{"compound": "anatase-type ZrO₂", "method": "SOGGA11-X", "theoretical minimum direct energy gap [eV]": 8.058, "lab value": "ZrO2 (monoclinic, P21/c): smallest direct gap = 5.3 eV (electron energy loss spectroscopy)"}